Q: What does r²SCAN give for a (100)-oriented UNi2P2 surface in I4/mmm (3.7 Å slab)?
A: The E_surf is 1.49 J m⁻².

Q: What does HSE12 give for a (10-10)-oriented Ta2RuFe3 surface in P6_3/mmc (12.4 Å slab)?
A: The magnetic moment is 1.52 μ_B/atom.

In experiments on Co2MnGa (Fm-3m), a = 5.77 Å (L21 full Heusler, 300 K, powder XRD).
Q: What does GGA-PBEsol give for Heusler Co2MnGa in Fm-3m?
A: The cell length a is 5.656 Å.

Task: estimate the DFT-LDA result for the neutral point defect V_Ca in portlandite CaH2O2 (45-atom supercell).
Answer: computed max. energy gap near E_F 4.118 eV and computed highest occupied to lowest unoccupied eigenvalue gap 0.000 eV